| Formula | Symmetry | Case | Functional | Remark | Result | lab value |
|---|---|---|---|---|---|---|
| nickel aluminum oxide | Fd3̄m | uniaxial strain ε = -0.75% along [110] | GGA-PBEsol | - | ρ 4.473 g/cm^3; mean NN distance 1.915 Å; distance from oxygen to the closest atom in its first coordination shell 1.909 Å; longest O bond length in the first coordination shell 1.938 Å; mean strain normal to the load axis 0.276 % | unstrained NiAl2O4 (cubic, Fd-3m): density = 4.45 g/cm³ (theoretical density) |
| MgZnO₂ | R3̄m | - | rSCAN | - | calculated minimum direct band gap 3.441 eV | MgZnO2 (alloy, P63mc): band gap = 4.5 eV (film) |
| MgHgS₂ | R3m | -1.5% isotropic strain within the (0001) plane | vdW-DF-cx | - | strain energy per atom 3.035 meV per atom; average of the two in-plane principal stresses (tension taken as positive) -1.308 GPa | - |
| Ge₂STe | P4/mmm | - | CHGNet 0.3.0 (machine-learned potential) | without LO-TO splitting | highest phonon wavenumber at q = 0 (without LO–TO splitting) 66 cm^-1 | - |
| IrNi₃Si₂ | P3̄m1 | - | SCAN | doubtful: it includes the strain energy of another functional's geometry | E_f -0.53 eV/atom | - |
| Ge5Si3 | Pmm2 | -0.75% uniaxial strain along [100] | GGA-PBEsol | - | average volume per atom 21.7 Å3/atom | - |
| NiSi | F-43m | at 12 GPa | RPBE | - | average volume per atom 15.7 Å3/atom | NiSi (Pnma) at ambient pressure: volume = 12.15 Å³/atom (diffraction) |
| Cd₂SSe | - | two-dimensional crystal | GGA-PBEsol | - | mean NN distance 2.663 Å; thickness t measured between outermost atomic centres 3.128 Å; a 3.790 Å; mean distance between the Cd site and its first-shell neighbors 2.705 Å | - |
| Cs₂Ba₂Cl₃Br₃ | Pmm2 | at the lattice parameters of Cs₂Pb₂Cl₃Br₃ | r²SCAN | - | electron effective mass 0.43 m0 | - |
| ZrHfSe4 | P4/mmm | - | SevenNet-0 (machine-learned potential) | - | E_f -1.16 eV/atom | - |
| Hf₆NbC₄N₃ | R3m | - | vdW-DF-cx | doubtful: it includes the strain energy of another functional's geometry | E_f -1.47 eV/atom | - |
| hexagonal NiSe | P63/mmc | - | WC | - | average volume per atom 15.2 Å3/atom | volume = 15.51 Å³/atom (diffraction) |
| VNbO4 | I-4m2 | - | GGA-PBE | - | net magnetization 0.31 μB/atom | - |
| Be₃MgO₄ | I4̄2m | -0.5% isotropic strain within the (100) plane | GGA-PBE | - | strain energy per atom 0.388 meV per atom; average of the two in-plane principal stresses (tension taken as positive) -1.335 GPa | - |
| NiCu₇ | C2/m | +1.2% isotropic strain within the (001) plane | LDA | - | average volume per atom 10.9 Å3/atom | - |
| Hf₂ZrTiS₈ | P4̄2m | at 5 GPa | GGA-PBE | - | calculated minimum direct band gap 0.644 eV | - |
| B2 RuTa | Pm3̄m | - | GGA-PBEsol | - | average volume per atom 15.5 Å3/atom | volume = 16.19 Å³/atom (diffraction) |
| WP | P-6m2 | - | GGA-PBEsol | - | average volume per atom 14.2 Å3/atom | WP (Pnma): volume = 14.39 Å³/atom (diffraction) |
| In₂GaAlO₆ | R3 | +1.5% isotropic strain within the (101̄0) plane | GGA-PBEsol | - | unit-cell edge length c 13.96 Å; ρ 6.343 g/cm^3; mean NN distance 1.982 Å; distance from aluminum to the closest atom in its first coordination shell 1.925 Å; longest Al bond length in the first coordination shell 1.988 Å; strain component in the direction normal to (101̄0) -1.242 % | - |
| tetragonal sodium tantalum oxide | P4/mbm | - | GGA-PBE | - | a 5.548 Å; unit-cell edge length c 3.987 Å; ρ 6.817 g/cm^3; mean NN distance 2.106 Å | a = 5.508, c = 3.882 Å (tetragonal perovskite, powder, sol-gel, 50 nm crystallites, X-ray diffraction); NaTaO3 (perovskite type, Pnma): density = 7.119 g/cm³ (X-ray cell volume) |
| Au₃Cd | Pm3̄m | at 3 GPa | AM05 | - | average volume per atom 17.1 Å3/atom | Au3Cd (P4/mmm) at ambient pressure: volume = 17.46 Å³/atom (diffraction) |
| Zr₂Nb₄C₃N₃ | P3m1 | -1.2% isotropic strain within the (101̄0) plane | GGA-PBE | - | average volume per atom 11.2 Å3/atom | - |
| elemental selenium | Pmma | +1.2% isotropic strain within the (100) plane | GGA-PBEsol | - | longest Se bond length in the first coordination shell 2.945 Å; strain component in the direction normal to (100) -1.446 % | - |
| PtZnAl | F4̄3m | - | rSCAN | - | average DOS within approximately ±0.2 eV of the Fermi level 0.377 states/eV per atom; average band velocity magnitude at EF 10.25 10⁵ m/s | - |